Calculated properties

VPt3 (Pm-3m) by r2SCAN meta-GGA → modulus of rigidity (G) 116 GPa, elastic modulus (E) 302 GPa
tetragonal ditungsten boride (I4/m, no. 87) by r2SCAN meta-GGA → logarithmic moment ω_log of the Eliashberg spectral function at the r2SCAN level 20.0 meV, λ_L (clean limit, r2SCAN) 46 nm, ξ_clean (r²SCAN) 77 nm, r2SCAN superconducting gap anisotropy on the Fermi surface 36 %, r2SCAN product λ⟨ω²⟩ of EPC constant and mean square phonon frequency 522 meV²
monoclinic Bi2Te3O8(TeO3) (P21/c, no. 14) by r²SCAN+rVV10 → volume per atom 15.1 Å³ per atom; vs measured: volume = 15.40 Å³/atom (diffraction)
rhombohedral tin sesquioxide (R-3, no. 148), (0001) face by r²SCAN+rVV10 → ionization energy 5.62 eV
c-sodium tetraselenophosphate by r²SCAN+rVV10 → formation energy from the elements -0.90 eV/atom
TiZn2 Laves phase by r2SCAN meta-GGA → maximum magnetic moment on an individual atom 1.10 μB, magnetization 0.36 T, magnitude of the spin polarisation P at the Fermi energy 4 %, lowest energy among non-FM spin configurations, referenced to FM 51 meV per magnetic atom
cubic UMn (Fd-3m, no. 227) by GGA-PBEsol → volume per atom 15.1 Å³ per atom
tetragonal KAlTe2 (I4/mcm, no. 140) by strained cells' stresses (r²SCAN+rVV10) → P-wave modulus M as provided to AMSET 45 GPa
hexagonal NaSrP (P-62m, no. 189) by r2SCAN meta-GGA → formation energy from the elements -0.99 eV/atom
monoclinic AgMg2InSe4 (Cm, no. 8) by Boltzmann equation in r²SCAN+rVV10 → off-diagonal share of the lattice thermal conductivity at 300 K from r2SCAN Boltzmann transport 10.00 %, r2SCAN Boltzmann-transport lattice thermal conductivity anisotropy (highest/lowest direction) at 300 K 1.83, worst-direction phonon thermal conductivity k_ph at 300 K (Boltzmann transport, r2SCAN) 0.82 W m⁻¹ K⁻¹, mean relative phonon linewidth at 300 K (BTE, r2SCAN) 4.80 %, lattice thermal conductivity (κ_xx + κ_yy + κ_zz)/3 at 300 K (r2SCAN, BTE) 1.12 W m⁻¹ K⁻¹
alpha-AlF3 (R-3c) by r2SCAN meta-GGA → ρ 3.24 g/cc, energy above the lowest-energy combination of other phases -3833 meV atom⁻¹, energy of cohesion 5.43 eV/atom; vs measured: density = 3.197 g/cm³ (293 K), cohesive energy = 2067.5 kJ/mol (298 K, enthalpy of atomisation at 298.15 K)
magnesium scandium sulfide thiospinel, temperature: 300 by r²SCAN+rVV10 → LTC in the direction of easiest heat flow at 300 K from the phonon Boltzmann equation at the r2SCAN level 10.44 W m⁻¹ K⁻¹, average lattice thermal conductivity κ_L at 300 K without isotope scattering (Boltzmann transport equation, r2SCAN) 10.52 W m⁻¹ K⁻¹, 4ph scattering rate Γ_4ph normalised by the total rate for heat-carrying modes at 300 K (BTE with r2SCAN force constants) 6.3 %, r2SCAN BTE mean free path Λ_50 at 50% thermal conductivity accumulation at 300 K 125.6 nm, lattice thermal conductivity κ_a at 300 K from r2SCAN BTE calculations 10.44 W m⁻¹ K⁻¹, lattice thermal conductivity along the b axis at 300 K (BTE, r2SCAN) 10.44 W m⁻¹ K⁻¹
tetragonal copper selenophosphate (I-42m, no. 121), temperature: 300 by HSE06 hybrid DFT → maximum directional lattice thermal conductivity κ_lat at T = 300 K (BTE with HSE06 force constants) 2.56 W m⁻¹ K⁻¹, average lattice thermal conductivity without isotope scattering at 300 K from the Boltzmann transport equation using HSE06 2.42 W m⁻¹ K⁻¹, relative contribution of four-phonon processes to the scattering of heat-carrying modes at 300 K, from the Boltzmann transport equation with HSE06 16.0 %, mean free path above which phonons carry half of the heat at 300 K (Boltzmann transport, HSE06) 76.8 nm, HSE06 lattice thermal conductivity in the a direction at 300 K from the phonon BTE 2.34 W m⁻¹ K⁻¹, HSE06 phonon thermal conductivity in the b direction at 300 K from Boltzmann transport theory 2.34 W m⁻¹ K⁻¹
monoclinic YSb3S6 (P21/m, no. 11) by r²SCAN+rVV10 → ρ 4.55 g/cc, energy above the lowest-energy combination of other phases 46 meV atom⁻¹, energy of cohesion 3.92 eV/atom
cubic cadmium polonide (F-43m, no. 216) by HSE06 hybrid DFT → magnetization M 0.00 Bohr magnetons per atom
triclinic AGGS (P1, no. 1) by r²SCAN's bands fitted to HSE06's (with spin-orbit coupling) → E_CBM − E_VBM of the bands used (HSE06+SOC) 2.64 eV
hexagonal Sr2Rh12As7 (P-6, no. 174) by r2SCAN meta-GGA → average interband ε_2 from 800 to 2500 nm 32.4, average 700–1350 nm optical absorption per particle volume for a small spherical nanoparticle in water 4.3 μm² per μm³, average 400–700 nm optical absorption per particle volume for a small spherical nanoparticle in water 15.0 μm² per μm³
monoclinic cesium ozonide (P21/c, no. 14), (001) face by r2SCAN meta-GGA (remark: may be polar) → surface energy γ 0.06 J m⁻²
baddeleyite-type niobium oxynitride, temperature: 300 by Boltzmann equation in PET-MAD, on a structure that the potential relaxed and DFT didn't → off-diagonal share of the lattice thermal conductivity at 300 K in an MLIP-based BTE calculation 2.11 %, relative weight of the four-phonon channel in the scattering of phonons that carry heat, from MLIP-based Boltzmann transport at 300 K 2.4 %, phonon MFP at 50% of cumulative κ_L at 300 K from the Boltzmann transport equation with an MLIP 46.7 nm, MLIP lattice thermal conductivity in the a direction at 300 K from the phonon BTE 17.71 W m⁻¹ K⁻¹, MLIP-based phonon thermal conductivity in the b direction at 300 K from Boltzmann transport theory 18.72 W m⁻¹ K⁻¹, lattice thermal conductivity along the c axis at 300 K (BTE, MLIP) 19.56 W m⁻¹ K⁻¹
orthorhombic Mn2Rh (Cmcm, no. 63) by r2SCAN meta-GGA → magnetization M 0.00 Bohr magnetons per atom
Ti3Al (P63/mmc) by linear response in r²SCAN → electron-phonon coupling constant 0.22
BaTbSb (I4/mmm) by r2SCAN meta-GGA → modulus of rigidity (G) 19 GPa, elastic modulus (E) 48 GPa
tetragonal In5Bi3 (I4/mcm, no. 140), (110) face by r²SCAN+rVV10 → E_vac − E_F 4.01 eV
tetragonal ZnIn2SnP4 (I-42m, no. 121), carriers: holes by HSE06 with spin-orbit coupling where it matters, at 300 K → hole density-of-states effective mass (HSE06) 0.65 mₑ
Mg3Se2S (Cc) by r2SCAN meta-GGA → LTC in the direction of easiest heat flow at 300 K from the phonon Boltzmann equation at the r2SCAN level 14.12 W m⁻¹ K⁻¹
zinc-blende beryllium sulfide, carriers: holes, level: full, length: 16, thickness: 5, oxide: 1, gates: 2, supply: 0.7, off: -8 by PBEsol, with HSE06's band energies → inverse subthreshold slope of the p-channel FET 66 mV per decade, drain-induced barrier lowering (DIBL) of the p-channel transistor 32 mV/V, longitudinal hole mobility μ_p in the channel 141 cm²/(V s)
YNi5Ge3 (Pnma) by r²SCAN, Reuss's bound at 300 K → bulk modulus in the Reuss approximation at T = 300 K from the r2SCAN meta-GGA 150.8 GPa
orthorhombic Nb3B4 (Immm, no. 71) by r2SCAN meta-GGA → magnetization M 0.00 Bohr magnetons per atom
MgHgO2 (R-3m) by HSE06 hybrid DFT → computed electronic band gap 3.30 eV
MgZn3Te4 (I-42m) by Boltzmann equation in r²SCAN+rVV10 → off-diagonal share of the lattice thermal conductivity at 300 K from r2SCAN Boltzmann transport 0.71 %, κ_lat anisotropy (most conductive over least conductive direction) at T = 300 K in r2SCAN with a dispersion correction 1.03, minimum over directions of the lattice thermal conductivity (LTC) at 300 K using r²SCAN with a dispersion correction 12.75 W m⁻¹ K⁻¹, mean phonon Γ/ω (r2SCAN+vdW, 300 K) 1.0 %, lattice thermal conductivity (κ_xx + κ_yy + κ_zz)/3 at 300 K (r2SCAN, BTE) 13.02 W m⁻¹ K⁻¹
orthorhombic DyPtSi (Pnma, no. 62), (210) face by r2SCAN meta-GGA → surface energy γ 1.52 J m⁻²
KCa2LaF8 (P4/mmm) by r2SCAN meta-GGA → computed electronic band gap 7.27 eV